DFT results

When Au1 Ga2 Y2 (C2/m) is calculated with r2SCAN meta-GGA, the mean atomic volume is 21.9 A^3/atom. We ran r2SCAN+rVV10 on Ag1 La4 Se1 Te2 (P2/m) and found that its mean atomic volume is 31.6 A^3/atom. We ran r2SCAN+U on Co2 Cs1 F9 Ra2 (R3m) and found that its mean atomic volume is 15.9 A^3/atom. When Cu1 P2 Sc6 (P-62m) is calculated with r2SCAN meta-GGA, the mean atomic volume is 19.2 A^3/atom. We ran r2SCAN meta-GGA on Ge8 Mn2 Nb9 (Pnma) and found that its mean atomic volume is 16.4 A^3/atom. Experimentally, it has a volume of 16.22 Å³/atom (diffraction). When Cs2Mg5Pb3 (I4/mmm) is calculated with r2SCAN meta-GGA, the mean atomic volume is 32.7 A^3/atom. When C28H40O2 (P-1) is calculated with r2SCAN+rVV10, the mean atomic volume is 8.3 A^3/atom. When BaMgPt (Pnma) is calculated with r2SCAN meta-GGA, the mean atomic volume is 26.8 A^3/atom. When Sc4CuC2S (P-6m2) is calculated with r2SCAN meta-GGA, the mean atomic volume is 15.6 A^3/atom. We ran r2SCAN meta-GGA on Hg2 La1 (P6/mmm) and found that its mean atomic volume is 26.5 A^3/atom. As measured, it has a volume of 25.83 Å³/atom (diffraction). We ran r2SCAN+rVV10 on C18H48GeSi4 (R3) and found that its mean atomic volume is 8.8 A^3/atom. When CuZnAs2O7 (P21/c) is calculated with r2SCAN meta-GGA, the mean atomic volume is 12.1 A^3/atom. When K3 O9 Th1 U2 (P3m1) is calculated with r2SCAN+U, the mean atomic volume is 16.6 A^3/atom. When LaGaBi2 (P21/m) is calculated with r2SCAN+rVV10, the mean atomic volume is 28.5 A^3/atom. As measured, LaGaBi2 (P6/mmm) has a volume of 29.10 Å³/atom (295 K, diffraction). We ran r2SCAN meta-GGA on Au2 Pt1 (P-3m1) and found that its mean atomic volume is 16.7 A^3/atom. We ran r2SCAN meta-GGA on Hf2 Sb1 Zn1 (P21/m) and found that its mean atomic volume is 20.0 A^3/atom. When Ca2 Ga3 Ir4 Mn1 (P-4m2) is calculated with r2SCAN meta-GGA, the mean atomic volume is 18.1 A^3/atom. We ran r2SCAN+rVV10 on Cl6 Np2 Rb1 (P-1) and found that its mean atomic volume is 30.7 A^3/atom. We ran r2SCAN meta-GGA on Ba1 Rh2 (P63/mmc) and found that its mean atomic volume is 20.2 A^3/atom. When Cs2 O4 Pu1 (I4/mmm) is calculated with r2SCAN+U, the mean atomic volume is 20.5 A^3/atom. When Rh4 Sb1 Sc3 (R-3m) is calculated with r2SCAN meta-GGA, the mean atomic volume is 16.6 A^3/atom. When Al3 Hf1 Zr5 (P63/mcm) is calculated with r2SCAN meta-GGA, the mean atomic volume is 20.4 A^3/atom. When La3 Pt3 Sb4 (I-43d) is calculated with r2SCAN+rVV10, the mean atomic volume is 25.0 A^3/atom. When Am1 K1 Mo2 O8 (C2/c) is calculated with r2SCAN meta-GGA, the mean atomic volume is 13.8 A^3/atom.